{"formula": "monoclinic H4O2SSeSi2", "sg": "No. 7", "case": "pressure: 1 GPa", "xc": "HSE06+D3", "lattice constant a [Å]": 5.545, "lattice constant b [Å]": 6.083, "lattice constant c [Å]": 8.388, "density [g/cm³]": 2.485, "mean distance to the nearest neighbour [Å]": 1.580, "shortest distance from Si to its first shell of neighbours [Å]": 1.460}
{"formula": "rhombohedral O8Rb2Se2Sn", "sg": "No. 166", "xc": "DFT (r2SCAN)", "volume [Å³ per atom]": 16}
{"formula": "monoclinic CdLi2Te2", "sg": "No. 11", "case": "pressure: 0.5 GPa", "xc": "DFT (PBEsol)", "mean electron effective mass [electron masses]": 0.34}
{"formula": "hexagonal Cd3Ru2Y", "sg": "No. 191", "case": "pressure: 15 GPa", "xc": "HISS", "density of states within about 0.2 eV of the Fermi level [states/eV per atom]": 0.648}
{"formula": "tetragonal Al5Ni4Pt", "sg": "No. 83", "case": "-1% isotropic strain within the (001) plane", "xc": "DFT (r2SCAN)", "lattice constant a [Å]": 6.437, "lattice constant c [Å]": 2.948, "density [g/cm³]": 7.677, "mean distance to the nearest neighbour [Å]": 2.485, "shortest distance from Al to its first shell of neighbours [Å]": 2.468, "longest distance from Al to its first shell of neighbours [Å]": 3.024}
{"formula": "tetragonal Al4Lu2NiSi2", "sg": "No. 139", "xc": "DFT (r2SCAN)", "formation energy [eV per atom]": -0.6}
{"formula": "triclinic C14H12N2O4", "sg": "No. 2", "case": "+0.8% isotropic strain within the (001) plane", "xc": "rVV10", "theoretical smallest direct gap [eV]": 2.750}
{"formula": "monoclinic Ag2Au6GaSb", "sg": "No. 5", "xc": "DFT (r2SCAN)", "density of states within about 0.2 eV of the Fermi level [states/eV per atom]": 0.258}
{"formula": "orthorhombic nitrogen", "sg": "No. 63", "xc": "B1WC", "theoretical band gap [eV]": 9.2, "experiment": "N2 (Pa-3): optical gap 8.5 eV (film, 6 K, VUV absorption)"}
{"formula": "tetragonal Pt5Ta", "sg": "No. 123", "xc": "SevenNet-l3i5 (machine-learned potential)", "formation energy [eV per atom]": -0.3}
{"formula": "triclinic C12H10Br2ZnN2O4", "sg": "No. 2", "xc": "r2SCAN+rVV10", "remark": "doubtful: it includes the strain energy of another functional's geometry", "formation energy [eV per atom]": -0.4}
{"formula": "rhombohedral AgLiNi2Sc4", "sg": "No. 166", "xc": "DFT (PBEsol)", "density of states within about 0.2 eV of the Fermi level [states/eV per atom]": 0.721, "shear modulus (Hill average) [GPa]": 33.07, "Young's modulus (Hill average) [GPa]": 88.18, "elastic constant C11 [GPa]": 133.0, "elastic constant C12 [GPa]": 67.72, "elastic constant C13 [GPa]": 65.88}